First-principles data

| crystal | space group | system | method | remark | result | experiment |
|---|---|---|---|---|---|---|
| HfTa2Co2CuInSnGe | #156 | - | TASK | - | theoretical excess of the least direct gap over the band gap in TASK 0.36 eV | - |
| BaTaO3 | Pm-3m | compare: mixture | BEEF-vdW against the same mixture relaxed again | - | energy in BEEF-vdW above the mixture of its competing phases 60 meV per atom | - |
| SrZr4N5 | #12 | - | PBEsol | - | net magnetic moment 0.00 μB/atom | - |
| Na3C2As | #164 | - | r2SCAN | - | net magnetic moment 0.00 μB/atom | - |
| SnGeF4 | #64 | - | r2SCAN+rVV10 | - | formation energy -2.33 eV/atom | - |
| Ta4Ga2C3 | #194 | - | r2SCAN | - | shear modulus 133 GPa; Young's modulus 332 GPa | - |
| CaSb2O4 | C2/m | N on O's site | r2SCAN+rVV10, against HSE06's band edges | - | defect's acceptor level, above the valence-band top 1.14 eV; depth of N's deepest level 1.14 eV | - |
| MgCuGa2 | #63 | (130) face | r2SCAN | - | work function 4.10 eV | - |
| Ca3LaH9 | #8 | neutral lanthanum monovacancy (V_La) | r2SCAN | - | change of the net moment by a vacancy 0.00 μB | - |
| LiCoAl2 | #123 | - | r2SCAN | - | density 3.82 g/cm³; cohesive energy 3.70 eV/atom; states at Fermi level 0.27 per eV per atom | - |
| langasite-type Sr3Ga2Ge4O14 | - | (11-21) face | r2SCAN | may be polar | surface energy 1.23 J/m2 | - |
| Ti3O5 | C2/m | - | r2SCAN | - | net magnetic moment 0.00 μB/atom | - |
| Cs2NaAcH6 | Fm-3m | - | PBEsol ΔSCF, scaled to measurement | in a strongly distorted host | estimated energy of Ce³⁺'s lowest 4f-5d absorption 2.35 eV | - |
| YInO3 | #62 | - | HSE06 | - | theoretical least direct gap 4.30 eV; density 6.49 g/cm³; energy above competing phases 57 meV/atom | - |
| NaCa2Mg8Rh4 | #139 | neutral rhodium monovacancy (V_Rh) | r2SCAN | - | change of the net moment by a vacancy 0.39 μB | - |
| MgTa2O6 | #60 | - | r2SCAN | - | volume 11.2 Å³/atom | MgTa2O6 (P42/mnm): volume 11.38 Å³/atom (diffraction) |